DFT results

PtCu3 in Pm-3m, at 2.5 GPa | PBE | V/N: 13 Å³ per atom
ZrTa2VN4 in Cmmm, at a pressure of 3 GPa | PBE | density of states N(E) averaged over approximately EF ± 0.2 eV: 0.455 states/eV per atom | spin polarisation in the vicinity of the Fermi level: 4.29 % | largest atomic spin magnetic moment: 0.298 μ_B
Ge2SSe, sheet | PET-MAD-S 1.6 (machine-learned potential) (remark: doubtful: it relaxed to a cell whose proportions differ from the given one's by over 8%; without LO-TO splitting) | ω_max(Γ): 334 cm^-1
B1 scandium(III) nitride | PBE | aggregate compressional wave velocity VP: 9.770 km s⁻¹ | polycrystalline transverse sound velocity: 6.050 km s⁻¹ | θD^el: 880.6 K; vs expt.: Debye temperature = 721 K
B6N5Sb in P-62m | LDA | V/N: 10 Å³ per atom
Sr2ZrCAs4 in C2/m | PET-MAD-S 1.6 (machine-learned potential) | lowest zone-center optical phonon frequency (negative if imaginary): -370.1 cm^-1
ScZnGaO4 in R3m | LDA | hole effective mass mh* harmonically averaged over directions: 0.806 m0
GaBP2 in P-6m2 | rVV10 | bulk elastic modulus: 50 GPa
Cd4SeTe3 in P3m1, -1% biaxial strain parallel to (0001) | PBEsol | V/N: 32 Å³ per atom
Al2TeS in Fmmm | PBEsol | density of states N(E) averaged over approximately EF ± 0.2 eV: 0.123 states/eV per atom
MoTe2, sheet, -0.5% biaxial strain in its plane | PBE | lowest zone-center optical phonon frequency (negative if imaginary): 114.5 cm^-1
wurtzite SiGe in P63mc | SCAN | V/N: 21 Å³ per atom
HfSnS4 in Pc | PBE | V/N: 21 Å³ per atom
Y2TaNbO8 in P2 | r2SCAN | shortest Nb–X distance (X in the first shell): 1.854 angstrom | maximum distance from Nb to its first-shell neighbors: 1.977 angstrom
VWO5 in Pmn2_1 | MACE-MPA-0 (machine-learned potential) (remark: without LO-TO splitting) | ω_max(Γ): 821 cm^-1
Pd3P2S8 in P-3m1, -0.5% biaxial strain in the (0001) plane | rev-vdW-DF2 | hole effective mass mh* harmonically averaged over directions: 1.169 m0
AlCu in P2_1/m | PET-MAD-S 1.6 (machine-learned potential) | V/N: 13 Å³ per atom; vs expt.: AlCu (C2/m): volume = 14.03 Å³/atom (diffraction)
AlGa3O6 in R3, -2% biaxial strain parallel to (0001) | GFN1-xTB (tight binding) | V/N: 10 Å³ per atom
gallium sesquitelluride in Cc | GLLB-SC | hole effective mass mh* harmonically averaged over directions: 0.250 m0; vs expt.: Ga2Te3 (α, cubic, F-43m): hole mass = 0.23 m_e
Sc2In2AlGaN6 in Pm, -0.5% biaxial strain parallel to (010) | PBE | maximum distance from Sc to its first-shell neighbors: 2.348 angstrom | perpendicular strain ε⊥ along the (010) normal: 0.269 %
Li2MnC2O6 in P2_1/c | PBE+U | magnetic moment: 0.0 Bohr magnetons per atom
Fe3Cu3Sn2 in P-6m2 | PBE | V/N: 14 Å³ per atom
1T-HfSe2 in P-3m1 | LDA | bulk elastic modulus: 40 GPa
RhO2 in P42/mnm, +2.25% uniaxial strain along [110] | PBEsol | V/N: 10 Å³ per atom